Calculated properties

Compound  Symmetry  Case  Method  Remark  Result  experiment
GaAlSe3  R3c  -  PET-OMAD-S (machine-learned potential)  -  shear modulus (Hill average) 29.52 GPa; Young's modulus (Hill average) 78.39 GPa; elastic constant C11 127.3 GPa; elastic constant C12 59.12 GPa; elastic constant C13 46.06 GPa; elastic constant C33 125.8 GPa  -
lanthanum aluminum germanide (LaAlGe)  P-6m2  -  r2SCAN  without LO-TO splitting  highest zone-center phonon 353 cm⁻¹  LaAlGe (body-centred tetragonal, I41md): highest zone-centre phonon 353 cm⁻¹ (single crystal, 300 K, polarised Raman)
Ca3MgCdAl  I4/mmm  -  PBEsol  -  density of states within about 0.4 eV of the Fermi level 0.640 states/eV per atom; shear modulus (Hill average) 20.85 GPa; Young's modulus (Hill average) 51.83 GPa; highest zone-centre vibration of the computed cell 221.9 cm⁻¹; energy of mixing from Ca3Mg2Al and Ca3Cd2Al in the P4/mmm structure 2.840 meV/atom; Poisson's ratio (Hill average) 0.243  -
ordered MgTe0.75S0.25  Cm  -  GW (G0W0@HSE06)  -  theoretical smallest direct gap 3.361 eV  -
BaSrSn2Se4  P2/m  -  PET-OMat-S (machine-learned potential)  -  volume 31 Å³ per atom  -
PtNiSi4  R-3m  -  r2SCAN  -  density 6.950 g/cm³; mean distance to the nearest neighbour 2.365 Å; lattice constant a 3.961 Å; lattice constant c 19.32 Å; mean distance from the Pt site to its 8 nearest neighbours 2.473 Å  -
Pd  Fm-3m  +0.8% biaxial strain in the (110) plane  mBEEF  -  density of states within about 0.2 eV of the Fermi level 2.040 states/eV per atom; mean Fermi velocity 3.024 10⁵ m/s; Drude plasma energy (mean over directions) 7.420 eV; resistivity times mean free path, ρλ (mean over directions) 4.530 10⁻¹⁶ Ω m²; energy relative to the unstrained cell 0.925 meV/atom; mean in-plane stress, positive in tension 1.398 GPa  unstrained Pd (Fm-3m): plasma energy 6.5 eV (crystalline, Drude range up to 0.16 eV, damping 0.16 eV, optical)
KMgPCl6  P312  -  PBEsol  doubtful  hole mass (harmonic mean over directions) 6.244 m_e  -
In2TeS4  I4/m  -  PET-OMAD-S (machine-learned potential)  -  bulk modulus 21 GPa  -
VCr  Pm-3m  -  PBEsol  -  bulk modulus 240 GPa  -
ordered SnS1.5Se0.5  P-1  -  M06-HF  -  theoretical band gap 6.0 eV  -
Pt2Pd3  I4/mmm  +1.5% (110) biaxial strain, out-of-plane dimension fixed  HSE06  -  theoretical band gap 0.0 eV  -